Calculated properties

formula & symmetry & method & bulk modulus [GPa] & experiment \\
\hline
Rb18Ti4O17 (rubidium titanium oxide) & P-1 & r2SCAN & 29 & - \\
La1 N1 O2 Si1 & C2/c & r2SCAN & 127 & - \\
La3InO6 (lanthanum indium oxide) & P2_1/c & r2SCAN & 136 & - \\
MAX-phase Cr2GeC & - & PBEsol & 207 & bulk modulus 165 GPa (sound velocities) \\
Li2MgSnSe4 (lithium magnesium tin selenide) & I-42m & r²SCAN+rVV10 & 37 & - \\
intermetallic MnRu2Ga3 & P4/nmm & r2SCAN & 176 & - \\
intermetallic Ti2V3Tc4 & P-3m1 & r2SCAN & 235 & - \\
NaLiBe3O4 (sodium lithium beryllium oxide) & C2/m & r2SCAN & 90 & - \\
intermetallic Ru5OsAl7 & I4mm & r2SCAN & 215 & - \\
Ru2Si2O9 & Cm & r²SCAN+rVV10 & 62 & - \\
intermetallic TiNi & Pnma & r2SCAN & 158 & TiNi (B2, Pm-3m): bulk modulus 140 GPa \\
Mg2 Si2 Te1 Y2 & R-3m & r²SCAN+rVV10 & 64 & - \\
Cd2TaF6 (cadmium tantalum fluoride) & P-1 & r²SCAN+rVV10 & 22 & - \\
C2 Ca1 N4 Tl2 & P-3m1 & r²SCAN+rVV10 & 31 & - \\
CuSb (copper antimonide) & P6_3/mmc & PBEsol & 98 & - \\
La2OTe2 & Pnma & r2SCAN & 48 & - \\
O5 Sb1 V1 & P2_12_12_1 & r²SCAN+U+rVV10 & 49 & - \\
intermetallic NbSn3 & P4_2/mnm & PBEsol & 85 & - \\
MgCd2ZnTe4 (magnesium cadmium zinc telluride) & I-4 & r2SCAN & 42 & - \\
Cu3ScO6 (copper scandium oxide) & C2/m & r²SCAN+U+rVV10 & 100 & - \\
Ga2S3 (gallium sulfide) & Iba2 & r2SCAN & 29 & Ga2S3 (Cc): bulk modulus 47 GPa (powder, high-pressure X-ray diffraction) \\
In1 Nb8 S1 Se6 Ta8 & Cm & r²SCAN+rVV10 & 106 & - \\
CuBe3AlO5 (copper beryllium aluminum oxide) & R-3m & r2SCAN & 209 & - \\
Li3CuHgZnSnSiS8 & P1 & r2SCAN & 51 & - \\
Y2In12Sn10PTe23 & Imm2 & r²SCAN+rVV10 & 46 & - \\
O3 Se1 Sr1 & P2_1/c & r²SCAN+rVV10 & 55 & - \\
intermetallic NbCo6Sn3 & P6_3/m & r2SCAN & 81 & - \\
Ba3Bi2O8 & R-3m & r2SCAN & 67 & - \\
RhSb (rhodium antimonide) & Pnma & r2SCAN & 147 & - \\
CsSnCl3 (cesium tin chloride) & Pnma & r²SCAN+rVV10 & 26 & - \\
Pd6Zn2Si & P-62m & r2SCAN & 163 & - \\
Rh6RuTe8 (rhodium ruthenium telluride) & P-3m1 & r²SCAN+rVV10 & 123 & - \\